Within DFT (LDA), BaSnZr₂O₆ [Pmm2] (+1% (001) biaxial strain) is found to have a computed minimum direct band gap of 2.812 eV. Within DFT (LDA), Ti₃Cu₂Ru [Pmmn] is found to have a density of states within about 0.4 eV of the Fermi energy of 0.865 states/eV per atom. A 2D sheet of As₂S₃ (uniaxial strain of -2% in the sheet plane, transverse to the shortest primitive vector) was studied in DFT-PBEsol, where its conduction band minimum below the vacuum level equals 3.78 eV. GaAlSb₂ [P4̄m2] was studied in MACE-MPA-0 (machine-learned potential), where its ΔE (vs. Cm phase) equals 1.01 meV per atom. SrLaInO₄ [I4mm] was studied in DFT-PBEsol (remark: without LO-TO splitting), where its ω_max(Γ) equals 704 cm⁻¹. Within DFT-PBE, Lu₂NiB₂ [P4/mbm] is found to have a volume per atom of 14.1 A^3/atom. Within DFT (LDA), Zr₃C₂ [R3m] is found to have a volume per atom of 15.0 A^3/atom. A 2D sheet of MnPSe₃ was studied in DFT-PBEsol (remark: not the ground state), where its net magnetization equals 0.90 μB/atom. Within DFT (LDA), a sheet of InGaSSe (+1% biaxial strain in its plane) (remark: doubtful) is found to have a conduction band minimum below the vacuum level of 4.67 eV. When SiC (R3m) is measured, the volume is 10.36 Å³/atom (diffraction). SiC [Imm2] was studied in GFN1-xTB (tight binding), where its volume per atom equals 11.6 A^3/atom. In₃AlP₂As₂ [R3m] was studied in PET-OMat-S (machine-learned potential), where its volume per atom equals 26.5 A^3/atom. Within DFT-PBEsol, SnSb [P4/mmm] (+1.5% uniaxial deformation along [110]) (remark: doubtful) is found to have an average vF of 11.50 10⁵ m/s. Within rVV10, NbOBr3 [C2/m] (remark: without LO-TO splitting) is found to have an ω_max(Γ) of 750 cm⁻¹. hexagonal BaZrSe₃ [P6₃/mmc] was studied in DFT-PBE, where its unit-cell parameter a equals 7.217 Å, its c lattice constant equals 6.424 Å, its ρ_calc equals 5.335 g/cm^3 and its mean nearest-neighbour distance equals 2.878 Å. Ag₃In₃Au₂ [Pmm2] (at 4 GPa) was studied in DFT-PBE, where its density of states within about 0.2 eV of the Fermi energy equals 0.247 states/eV per atom. Sn₃Sb₄ [P6₃/m] was studied in DFT (LDA), where its E_f equals 0.24 eV/atom. Within MACE-MPA-0 (machine-learned potential), Ir₅Sn₇ [I4mm] (-1.5% uniaxial deformation along [001]) is found to have a strain energy of 2.128 meV per atom and an applied uniaxial stress (σ > 0 for tension) of -2.220 GPa. Within AM05, trigonal Y₂O₂S is found to have a volume per atom of 16.1 A^3/atom. A 2D sheet of WSeTe (uniaxial ε = +0.75% along the shortest lattice translation) was studied in Stillinger-Weber (force field) (remark: without LO-TO splitting), where its ω_max(Γ) equals 343 cm⁻¹. Within PET-OMAD-S (machine-learned potential), TiHfSi [P6₃/mmc] (+2.4% (0001) biaxial strain) (remark: without LO-TO splitting) is found to have an ω_max(Γ) of 310 cm⁻¹. LiFe2ZnAs2 [P4mm] (+2% uniaxial strain along [001], other dimensions held) was studied in MACE-MPA-0 (machine-learned potential) (remark: without LO-TO splitting), where its ω_max(Γ) equals 357 cm⁻¹. Within DFT-PBE, CdNiO2 [R-3m] (on the lattice of MgNiO2) is found to have a mean nearest-neighbour distance of 2.068 Å and an average Cd-site bond length (6 nearest neighbors) of 2.226 Å. In the lab, unstrained CuCl (F-43m) shows a highest zone-centre phonon of 166 cm⁻¹ (4.2 K, inelastic neutron scattering). zincblende CuCl (+1% uniaxial deformation along [001]) was studied in RPBE (remark: without LO-TO splitting), where its ω_max(Γ) equals 105 cm⁻¹. Within DFT (r2SCAN), a 2D sheet of VPd₅Br₂ is found to have a density of states within about 0.2 eV of the Fermi energy of 0.595 states/eV per atom, a spin polarization ratio near the Fermi energy of 51.70 % and a highest spin moment of any atom of 1.450 μ_B. TiNiCuGa [P4mm] was studied in MACE-MPA-0 (machine-learned potential) (remark: without LO-TO splitting), where its ω_max(Γ) equals 227 cm⁻¹. Within DFT-PBEsol, Hf₂N [P4₂/mnm] is found to have a volume per atom of 15.0 A^3/atom. Measurements on Al0.5In0.5N (alloy, wurtzite, P63mc) find an optical gap of 2.56 eV (film, sputtered on sapphire, degenerate n-type 10^20-10^21 cm-3, Burstein-Moss shifted). Within GW (G0W0@PBE), InAlN₂ [P3m1] (at 10 GPa) is found to have a computed band-gap energy of 2.14 eV. As measured, MoS2 (R3m) has a = 3.17, c = 18.38 Å (3-layer polytype) and a density of 5.0098 g/cm³ (3R, single crystal). Within rev-vdW-DF2, 3R-MoS₂ [R3m] is found to have a unit-cell parameter a of 3.170 Å, a c lattice constant of 18.38 Å, a ρ_calc of 4.985 g/cm^3 and a mean nearest-neighbour distance of 2.409 Å. In the lab, SiO2 (P41212) shows a volume of 14.36 Å³/atom (301 K, diffraction). alpha-cristobalite SiO₂ was studied in SevenNet-l3i5 (machine-learned potential), where its volume per atom equals 15.4 A^3/atom. InGaSe₂ [I222] (+0.5% uniaxial deformation along [010]) was studied in DFT-PBEsol, where its longest Ga–X distance (X = first-shell neighbor) equals 3.373 Å and its mean lateral strain ε_lat equals -0.107 %. A 2D sheet of Sn₂PtSSe₅ (in-plane εxx = εyy = +1.5%) was studied in PET-MAD-S 1.6+D3(BJ) (machine-learned potential), where its strain energy equals 5.245 meV per atom and its avg. in-plane σ2D (tension > 0) equals 1.340 N/m. Pb₄SSe₂Te [Cm] was studied in DFT-PBEsol (remark: doubtful), where its electron effective mass m* equals 0.11 m_e.